Calculations on TiO2 (space group C2/m) with r2SCANh yield a calculated E_gap of 3.97 eV. Experimentally, TiO2 (anatase, I41/amd) has a band gap of 3.2 eV. With hybrid DFT (HSE06), we obtain for GeSb(PO₄)₃ (space group R-3) a calculated E_gap of 5.42 eV. With hybrid DFT (HSE06), we obtain for AlGeTe (space group P-3m1) a calculated E_gap of 1.32 eV. Calculations on palladium gallium aluminum oxide (PdGa₅Al₃O₁₄) (space group Cm) with DD-r2SCANH with spin-orbit coupling yield a calculated E_gap of 4.15 eV. With DFT (r2SCAN), we obtain for titanium monoboride (space group Immm) a calculated E_gap of 0.00 eV. As measured, TiB (Pnma) has a band gap of 0 eV (a metal, no gap). Calculations on YCuSb (space group R3m) with DFT (r2SCAN) yield a calculated E_gap of 0.00 eV. Calculations on silver copper aluminum telluride (AgCuAl₂Te₄) (space group I-4) with hybrid DFT (HSE06) yield a calculated E_gap of 2.07 eV. With HSE06+D3, we obtain for chalcopyrite cadmium silicon diarsenide a calculated E_gap of 1.69 eV. Measurements on it find a band gap of 1.6 eV. With hybrid DFT (HSE06), we obtain for AuPO₃ (space group P2₁/c) a calculated E_gap of 4.00 eV. Calculations on Sc₂Hf₃B₂C₄ (space group P6₃/mmc) with DFT (r2SCAN) yield a calculated E_gap of 0.00 eV. With G0W0 with spin-orbit coupling, we obtain for SiTeS (space group P2₁/c) a calculated E_gap of 2.81 eV. With DFT (PBEsol), we obtain for barium iron boride (BaFe₄B₄) (space group P4₂/n) a calculated E_gap of 0.00 eV. With DD-r2SCANH with spin-orbit coupling, we obtain for barium scandium oxide (Ba₃Sc₂O₆) (space group I4/mmm) a calculated E_gap of 4.33 eV. Calculations on Sr₃TiGe₂O₉ (space group P-3m1) with hybrid DFT (HSE06) yield a calculated E_gap of 4.26 eV. Calculations on sodium lithium antimonide (Na₂LiSb) (space group P6₃/mmc) with hybrid DFT (HSE06) yield a calculated E_gap of 1.36 eV. Calculations on Zn2SiS4 (space group I-42m) with hybrid DFT (HSE06) yield a calculated E_gap of 3.99 eV. Calculations on Mg2PdAu5Zn2Al2 (space group P-3m1) with DFT (r2SCAN) yield a calculated E_gap of 0.00 eV. Calculations on InSiSe₃ (space group P-31m) with HSE06+D3 yield a calculated E_gap of 1.64 eV. With hybrid DFT (HSE06), we obtain for RbGa₂Al₅O₂N₆ (space group Cmc2₁) a calculated E_gap of 4.34 eV. Calculations on sodium lithium zinc telluride (NaLiZnTe₂) (space group P3m1) with hybrid DFT (HSE06) yield a calculated E_gap of 1.78 eV. With SCAN, we obtain for Li3Mg2Zn2NbS8 (space group P-4) a calculated E_gap of 1.34 eV. Calculations on Sr₂GeAs₄ (space group I-42d) with hybrid DFT (HSE06) yield a calculated E_gap of 0.75 eV. With DFT (r2SCAN), we obtain for tantalum nickel silicide (Ta₄₉Ni₁₁Si₁₂) (space group P422) a calculated E_gap of 0.00 eV. Calculations on Rb3BO4 (space group P21/c) with hybrid DFT (HSE06) yield a calculated E_gap of 4.37 eV. With hybrid DFT (HSE06), we obtain for Bi₂(CN₂)₃ (space group R-3c) a calculated E_gap of 2.87 eV. Calculations on Mg2RhHfTaO8 (space group C2) with hybrid DFT (HSE06) yield a calculated E_gap of 3.95 eV. Calculations on HfInB (space group P-6m2) with DFT (r2SCAN) yield a calculated E_gap of 0.00 eV. Calculations on neodymium digermanate (space group Fd-3m) with hybrid DFT (HSE06) (remark: 4f levels left out) yield a calculated E_gap of 4.32 eV. Calculations on La4ZnO4TeSe2 (space group I-4m2) with evGW0 yield a calculated E_gap of 3.50 eV. Calculations on Ra₂ZnTeO₆ (space group Fm-3m) with HSEsol yield a calculated E_gap of 2.55 eV. Calculations on VO(HCO₂)₂ (space group P42₁2) with r2SCAN+U+rVV10 yield a calculated E_gap of 1.55 eV. With DFT (r2SCAN), we obtain for Tb3Al2 (space group P42/mnm) (remark: 4f levels left out) a calculated E_gap of 0.00 eV.